Calculated properties

Crystal & Space group & Functional & Result & experimental value \\
\hline
Heusler Ni2TiAl & - & r2SCANh & formation energy -0.7 eV per atom & - \\
lawrencite (ferrous chloride) & - & MS2 & spin moment of Fe 3.51 μB & ordered moment = 4.4 μB (hexagonal, for Fe, neutron diffraction) \\
delafossite copper gallium oxide & R-3m, rhombohedral & GGA-PBEsol & lattice constant a 2.971 Å; lattice constant c 17.110 Å & a = 2.977, c = 17.171 Å (delafossite) \\
CaMn2O4 & Pbcm & HSE06+D3 & volume 11 Å³ per atom & volume = 10.89 Å³/atom (293 K, diffraction) \\